Computed values

[MACE-MPA-0 (machine-learned potential)] GdScO₂ [No. 166]: elastic stiffness c44 = 39.36 GPa, ν_VRH = 0.294, longitudinal acoustic velocity (polycrystalline average) = 5.269 km/s, transverse acoustic velocity v_T in polycrystalline form = 2.846 km/s, Debye temperature from elastic constants = 361.9 K
[r²SCAN-L] TaCo₂Ni [No. 123], lattice fixed to that of TaRh₂Ni: DOS near E_F (about ±0.2 eV) = 0.404 states/eV per atom, average Fermi velocity = 2.667 10⁵ m/s, spin polarization near the Fermi level = -84.33 %, largest local magnetic moment (spin contribution) = 0.667 μ_B
[DFT (PBEsol)] ZrGeO₄ [No. 109]: theoretical energy band gap = 1.97 eV
[optB88-vdW] Ca₃CoC₄ [No. 12]: DOS near E_F (about ±0.2 eV) = 0.317 states/eV per atom
[Stillinger-Weber (force field)] Hg₄S₂SeTe [No. 38] (remark: without LO-TO splitting): ω_max(Γ) = 334 cm-1
[DFT (r2SCAN)] YInS3 [R3c]: low-frequency dielectric constant = 18.0
[rVV10] MoPtTe₄ [No. 164]: ΔE_f = -0.11 eV atom⁻¹
[DFT (PBEsol)] Ca2Au [Cmce]: volume = 32.7 Å^3/atom
[DFT (PBEsol)] Hf₂WPt [No. 225]: Debye temperature from elastic constants = 285.7 K
[TASK] InBNAs [No. 160]: DOS near E_F (about ±0.2 eV) = 0.145 states/eV per atom
[DFT (PBEsol)] PbB₂SeS₃ [No. 5]: low-frequency dielectric constant = 24.8
[hybrid DFT (HSE06)] AgCuAl₂S₄ [No. 121]: theoretical energy band gap = 2.60 eV
[r²SCAN+SOC] ScIrGa₂ [No. 63], at 3 GPa: DOS near E_F (about ±0.2 eV) = 0.526 states/eV per atom
[hybrid DFT (HSE06)] In2Ga2AlSb5 [Imm2]: theoretical energy band gap = 0.69 eV
[DFT (PBEsol)] YOF [No. 14]: low-frequency dielectric constant = 10.4
[DFT (r2SCAN)] In2Al5As4Bi3 [R3m]: volume = 28.2 Å^3/atom
[DFT (PBEsol)] Ba2As [I4/mmm]: volume = 35.7 Å^3/atom; vs measured: volume 38.07 Å³/atom (diffraction)
[HSE06+D3] RhBr3 [C2/m]: volume = 26.8 Å^3/atom
[hybrid DFT (HSE06)] Y₂SbTe [No. 12]: volume = 29.2 Å^3/atom
[DFT (PBEsol)] Al₃In₃P₄As₂ [No. 156] (remark: doubtful: two programs disagree under PBEsol): CBM effective mass = 0.36 m_0
[r²SCANh+SOC] Lu₂IClBr₄ [No. 1]: theoretical energy band gap = 4.52 eV
[DFT-LDA] CdSn₂As₂ [No. 166]: ΔE_f = -0.04 eV atom⁻¹
[rev-vdW-DF2] As₂Se₃ [No. 164]: volume = 24.1 Å^3/atom; vs measured: As2Se3 (P21/c): volume 25.93 Å³/atom (diffraction)
[HSE12s] Nd₂PtPdP₂ [No. 187], lattice fixed to that of La₂PtPdP₂: net spin moment = 1.03 μB per atom